Computed values

Calculations on the (010) surface plane of Ga$_{4}$N$_{2}$PAs (Cm, no. 8) (7.1 Å film) with hybrid DFT (HSE06) yield a CBM depth below vacuum of 4.0 eV.
With N12, we obtain for Rh4Cu3NiAl4 (Amm2) (remark: doubtful: this method may have relaxed the cell to another structure than the given one) a density of electronic states g(E) within roughly 0.4 eV on either side of the Fermi level of 0.523 states/eV per atom and a ΔE$_{mix}$ vs. Fmmm RhCuAl and Fmmm RhNiAl of 2.025 meV atom⁻¹.
Calculations on GdPt$_{2}$Ge$_{2}$ (P4/nmm, no. 129) with DFT (PBEsol) yield a lattice constant a of 4.265 Å, a c-axis length of 10.05 Å, a crystal density of 12.58 g/cm^3, a mean nearest-neighbour (NN) spacing of 2.614 Å and a shortest interatomic distance d$_{min}$ of 2.412 Å.
With DFT (r2SCAN), we obtain for Zr$_{2}$AuGe$_{2}$ (P4/mbm, no. 127) a theoretical E$_{gap}$ of 0.0 eV.
Calculations on a 2D form of Hf$_{2}$Zr$_{3}$Se$_{4}$Te$_{6}$ (Cm, no. 8) (2 layers) with r2SCAN+D3(BJ) yield a mean nearest-neighbour (NN) spacing of 2.757 Å, a thickness excluding van der Waals radii of 10.34 Å and an average spacing between adjacent layers of 6.639 Å.
Calculations on the (010) surface plane of La$_{2}$Ni$_{2}$Ga (C2/c, no. 15) (11.0 Å film) with PET-OMat-S (machine-learned potential) yield an E$_{surf}$ of 0.9 J/m^2.
Calculations on the (110) surface plane of Pt$_{2}$Ni$_{3}$Al$_{5}$ (P4/mmm, no. 123) (8.3 Å film) with BLYP yield a theoretical E$_{gap}$ of 0.0 eV.
With BEEF-vdW, we obtain for the $\mathrm{Bi_{Se}}$ defect (site 2 of 2) in niobium diselenide (NbSe$_{2}$) (P6$_{3}$/mmc, no. 194) (1 in 32) (remark: doubtful: it includes the strain energy of another functional's geometry) a ΔE$_{sub}$ of 1.9 eV.
Calculations on the (010) surface plane of selenium (Se) (Cmcm, no. 63) (7.8 Å film) with HSEsol (remark: doubtful) yield a workfunction of 5.2 eV. Experiment gives Se (gray, P3121) a work function of 5.9 eV (listed as electronic, not thermal, work function).
With DFT (PBEsol), we obtain for the $\mathrm{V_{Ir}}^{×}$ defect (site 2 of 3) in FeIr$_{5}$ (Cmmm, no. 65) (48-atom cell, Ir-rich) a formation enthalpy of 2.1 eV.
Calculations on HfSc8Ge3N3 (Cm) (far pair) with DFT (r2SCAN) (remark: doubtful: the reference from which the result counts may be unsound) yield a pair association energy (negative favors association) of 0.258 eV.
With HSE06+D3(BJ), we obtain for the $\mathrm{Br_{S}}$ defect (site 1 of 3) in orpiment (arsenic(III) sulfide) (8.33% Br) a theoretical largest gap near E$_{F}$ of 1.098 eV and a theoretical gap between the highest occupied and lowest unoccupied levels of 0.000 eV. Experimentally, undoped As2S3 (monoclinic alpha (orpiment), P21/c) has a band gap of 2.7 eV (optical absorption).